Simulation summary

Pd2AuGa2 in P4/mbm, (100) surface, 10.7 Å film by HSE03+SOC -> theoretical band gap 0.00 eV
CaRuO3 in Pnma by hybrid DFT (HSE06) -> theoretical band gap 0.00 eV [expt.: band gap = 0 eV (a metal, no gap)]